DFT results

| Compound | Space group | Theory | Volume [A^3/atom] | measured |
|---|---|---|---|---|
| trigonal TiCu₂BaS₄ | P3₁21 | r²SCAN+rVV10 | 22 | - |
| orthorhombic ordered NaTa₀.₅Nb₀.₅Te₂ | Pmmn | r²SCAN+rVV10 | 25 | - |
| orthorhombic Ta₃Si | Cmcm | r²SCAN | 17 | - |
| monoclinic Hf₄C₂O | C2/m | r²SCAN | 14 | - |
| monoclinic GeO₂ | C2/c | r²SCAN | 13 | GeO2 (P42/mnm): volume = 9.26 Å³/atom (diffraction) |
| monoclinic Ba₃Sr₂O₈F₂ | C2/m | r²SCAN | 16 | - |
| rhombohedral HfPb₂O₄ | R-3m | r²SCAN+U | 17 | - |
| orthorhombic Mn₂Ni₅O₈ | Immm | r²SCAN | 10 | - |
| K2BeSiS4 | P2/c | r²SCAN | 25 | - |
| hexagonal Co₃Ti₂Si | P6₃/mmc | PBEsol | 12 | - |
| tetragonal Pd₁₀Ni₈Ti₄ScLu | P4mm | r²SCAN | 14 | - |
| monoclinic Al₂Zn₄AgLiO₈ | Pm | r²SCAN | 12 | - |